Calculated properties

According to GGA-PBE, HfO₄Si in R3̄m (+1.5% biaxial strain in the (0001) plane) has a cell volume per atom of 24 Å³/atom. Experiment gives unstrained HfO4Si (I41/amd) a volume of 10.73 Å³/atom (diffraction).
At the HSE03 level, HfO₆Pb₂Ru in I4/m shows a magnetic moment per atom of 0.2 μ_B/atom.
According to MACE-MPA-0 (machine-learned potential), cubic CTi has a cell volume per atom of 10 Å³/atom. In the lab, it shows a volume of 10.13 Å³/atom (diffraction).
According to LDA, CdO₂Sr in R3̄m has a bulk modulus B of 128 GPa.